HSE06 hybrid DFT predicts that BaSrGaSbO6 (F-43m) has a computed minimum direct band gap of 2.62 eV, a crystallographic density Dx of 6.75 g/cm^3 and a decomposition energy ΔEd (compound minus competing phases) of 45 meV/atom.
r2SCAN+rVV10 gives Ti3Ru2RhSiP2 (Amm2) a computed Eg of 0.00 eV.
r2SCAN+D4 predicts that GeS (germanium monosulfide) (C2/m) has an atomic volume of 23.9 A^3/atom. Experimentally, GeS (Pnma) has a volume of 20.48 Å³/atom (diffraction).
r2SCAN meta-GGA gives Mg2BeC (R3m) a crystallographic density Dx of 2.26 g/cm^3, a decomposition energy ΔEd (compound minus competing phases) of 174 meV/atom, a cohesive energy of the solid of 3.64 eV/atom and a DOS(EF) of 0.13 per eV per atom.
DFT (PBEsol) gives AgTa3O8 (P-1) a net magnetic moment μ of 0.00 μB per atom.
r2SCAN+rVV10 predicts that Ir2GaAl (Fm-3m) has a ΔEf of -0.72 eV/atom.
r2SCAN+rVV10 predicts that KVCl6 (C2/c) has a static relative permittivity of 15.6.
HSE06 hybrid DFT gives stannite copper zinc germanium sulfide an atomic volume of 18.9 A^3/atom.
r2SCANh gives Na2BiTiNb3O4F16 (P1) a computed Eg of 5.26 eV.
r2SCAN meta-GGA predicts that Sc4AlB6 (Cmmm) has a crystallographic density Dx of 3.54 g/cm^3, a decomposition energy ΔEd (compound minus competing phases) of 29 meV/atom, a cohesive energy of the solid of 5.96 eV/atom and a DOS(EF) of 0.32 per eV per atom.
r2SCAN meta-GGA gives KNb2O4F2 (P3221) a bulk elastic modulus of 145 GPa.
r2SCAN meta-GGA gives ZnGa2SnP4 (I-4) (temperature: 300, grain: 20) a largest eigenvalue of κ_lat (r2SCAN, phonon BTE, T = 300 K) of 48.41 W m-1 K-1, an average LTC at 300 K excluding isotope scattering, from r2SCAN Boltzmann transport calculations of 54.08 W m-1 K-1, a four-phonon scattering fraction for heat-carrying modes at 300 K from the Boltzmann transport equation with r2SCAN of 11.8 %, a cutoff MFP giving half of the total lattice thermal conductivity at 300 K by the BTE with the r2SCAN meta-GGA of 506.4 nm, a lattice contribution to the thermal conductivity along a at 300 K (Boltzmann transport, r2SCAN functional) of 48.41 W m-1 K-1 and a r2SCAN lattice thermal conductivity κL in the b direction at 300 K from the phonon Boltzmann equation of 48.41 W m-1 K-1.
r2SCAN+U gives BiMnO(PO4) (P-1) a net magnetic moment μ of 0.00 μB per atom.
r2SCAN+rVV10, from the Fermi surface gives PtAuTe4 (P-3m1) a mean free-carrier plasma frequency ωpl of 4.19 eV.
r2SCAN+U predicts that Mn3PtO6 (Cmmm) has a crystallographic density Dx of 7.16 g/cm^3, a decomposition energy ΔEd (compound minus competing phases) of 33 meV/atom and a DOS(EF) of 0.21 per eV per atom.
r2SCAN meta-GGA gives Ho8Bi3O8Te (P-3m1) a crystallographic density Dx of 9.65 g/cm^3, a decomposition energy ΔEd (compound minus competing phases) of 113 meV/atom and a DOS(EF) of 0.18 per eV per atom.